DFT results

Sr2SiF8 in C2/m (+3% uniaxial strain along [001]) was studied in hybrid DFT (HSE06), where its volume per atom equals 15 Å3/atom.
Within DFT (PBEsol), Ti2MoAl in Ama2 is found to have a volume per atom of 16 Å3/atom.
Within DFT (PBEsol), Mg2CoSn in P63/mmc (-1% uniaxial strain along [11-20]) (remark: without LO-TO splitting) is found to have a highest optical phonon frequency at Γ of 291 1/cm.
ordered TiPtSn0.5Si0.5 in P-4m2 was studied in PET-OMAD-S (machine-learned potential), where its bulk modulus equals 157 GPa.
Al3BP3As in Pmm2 (-0.75% biaxial strain in the (001) plane) was studied in DFT (r2SCAN) (remark: doubtful), where its ε∞ (isotropic average) equals 8.535 and its long-wavelength index of refraction (isotropic average) equals 2.921.
hexagonal cadmium telluride was studied in TM, where its calculated electronic band gap equals 1.0 eV. When CdTe (P63mc) is measured, the band gap is 1.47 eV (film, UV-Vis absorption).
Within LDA+SOC, Ti3Mg2 in R-3m (-2.4% biaxial strain in the (0001) plane) is found to have a mean density of states in a window of roughly ±0.2 eV centred on EF of 1.511 states/eV per atom, a largest atomic spin magnetic moment of 0.617 μB and a magnitude of the largest atomic orbital magnetic moment of 0.012 μB.
ordered In0.375Ga0.625N in P3m1 was studied in DFT (r2SCAN), where its volume per atom equals 13 Å3/atom.
Within hybrid DFT (HSE06), Mg4STeSe2 in Amm2 is found to have a calculated electronic band gap of 2.6 eV.
Within N12, Al3GaN2As2 in Cmm2 is found to have an enthalpy of formation of -0.3 eV per atom.
Within HSE06+D3(BJ), BiRhBr6 in C2 is found to have a calculated electronic band gap of 2.2 eV.
Within DFT (LDA), ScAgCuIn in F-43m (remark: doubtful: it includes the strain energy of another functional's geometry) is found to have an enthalpy of formation of -0.3 eV per atom.